Mg<sub>2</sub>MnSe<sub>3</sub> (C2/m), (100) in-plane biaxial strain of +2%, no out-of-plane cell relaxation by PET-OMat-S (machine-learned potential) => energy relative to the unstrained cell 7.654 meV/atom, mean in-plane stress, positive in tension 2.819 GPa
Ba<sub>3</sub>PbMn<sub>4</sub>O<sub>12</sub> (P-3m1) by PET-OMat-S (machine-learned potential) (remark: not the ground state) => lowest optical phonon at the zone centre (negative if imaginary) -147.2 cm⁻¹
Sn<sub>2</sub>C<sub>3</sub>Si<sub>3</sub> (P3m1) by RPBE => volume 16 Å³ per atom
LaGaO<sub>3</sub> (Imma), -1.5% axial strain in the [001] direction by GGA-PBE => longest distance from La to its first shell of neighbours 2.511 Å, mean transverse strain 0.485 %
Ca6N2PSb (P4/mmm) by PET-OMat-S (machine-learned potential) => volume 22 Å³ per atom
monoclinic InSe (C2/m) by r2SCAN+rVV10 (remark: doubtful: it includes the strain energy of another functional's geometry) => energy relative to the P-6m2 structure 16.97 meV/atom
Pb<sub>4</sub>C<sub>3</sub>Ge (P-4m2) by PET-OMat-S (machine-learned potential) (remark: without LO-TO splitting) => highest zone-center phonon 468 cm⁻¹
InTe (P6<sub>3</sub>/mmc) by PET-MAD-S 1.6 (machine-learned potential) => volume 36 Å³ per atom; vs expt.: InTe (Fm-3m): volume 29.22 Å³/atom (diffraction)